Calculated properties

r²SCAN+D3(BJ)-ATM run on S1 Se3 Sn2 (space group C2/m), C2/m order with 46% unlike pairs finished: atomic volume = 32.5 Å3/atom
r2SCAN run on Fe7InAl4 (space group P-3m1) finished: atomic volume = 13.2 Å3/atom
MACE-MPA-0 (machine-learned potential) run on Hf3 N4 Zr2 (space group C2/m), -1.2% biaxial strain in the (001) plane finished: atomic volume = 13.0 Å3/atom
PBEsol run on HgO (space group F-43m) finished: atomic volume = 17.7 Å3/atom [measured: HgO (Imm2): volume = 16.13 Å³/atom (diffraction)]
PBEsol run on C3 Si2 (space group C2/m), +1% uniaxial strain along [100] finished: atomic volume = 9.9 Å3/atom
LDA run on Hf1 Ni4 S4 (space group I-42m) finished: atomic volume = 15.6 Å3/atom
r2SCAN run on Hg1 Se1 Si1 (space group P3m1), at 1 GPa finished: atomic volume = 22.7 Å3/atom
PBEsol run on Au3 Bi1 Ga1 Sb1 (space group P21/m) finished: atomic volume = 21.6 Å3/atom
vdW-DF2 run on Co6 Ge1 Ni1 (space group P-6m2) finished: atomic volume = 12.0 Å3/atom
HSE06 run on TiSiGe (space group Amm2), +0.75% biaxial strain in the (010) plane finished: atomic volume = 15.1 Å3/atom
LDA run on Br1 F6 Na1 (space group R-3m) finished: atomic volume = 14.0 Å3/atom
r2SCAN run on Ni4 Zr3 (space group I4/mmm) finished: atomic volume = 15.5 Å3/atom
LDA run on Pb2 Pd2 U1 (space group I4/mmm) finished: atomic volume = 22.2 Å3/atom
r²SCAN+rVV10 run on alpha-WB (space group I41/amd) finished: atomic volume = 10.3 Å3/atom [measured: volume = 10.27 Å³/atom (diffraction)]
SevenNet-0 (machine-learned potential) run on Mo1 O6 Sr3 (space group P21/c), at 2 GPa finished: atomic volume = 14.9 Å3/atom
PET-OMAD-S (machine-learned potential) run on Al2 As1 B1 N2 (space group P3m1) finished: atomic volume = 11.7 Å3/atom